Computed values

Al2Pd2Sr (I4/mmm) by r2SCAN meta-GGA -> volume 20 Å³/atom
Cu2RbS2 (Pnnm) by rev-vdW-DF2 -> volume 25 Å³/atom
SrRbBr3 (Pnma) by r2SCAN meta-GGA -> volume 39 Å³/atom
LiCu5BeBF16 (P1) by r2SCAN+rVV10 -> volume 11 Å³/atom
Pb2InTl (P4/mmm) by r2SCAN meta-GGA -> volume 30 Å³/atom
Au5Ca (P6/mmm) by r2SCAN meta-GGA -> volume 21 Å³/atom
barium cyanate (R-3c) by r2SCAN+rVV10 -> volume 14 Å³/atom
LaCoSiH (P4/nmm) by r2SCAN+rVV10 -> volume 16 Å³/atom
Ti2CdBaO6 (R3) by r2SCAN meta-GGA -> volume 12 Å³/atom
TlLi3N (P3m1) by r2SCAN+rVV10 -> volume 14 Å³/atom
CsCl-type PtSc by DFT (PBE) -> volume 18 Å³/atom; vs expt.: volume 17.45 Å³/atom (diffraction)
Be2Cu2Lu (I4/mmm) by DFT (PBEsol) -> volume 13 Å³/atom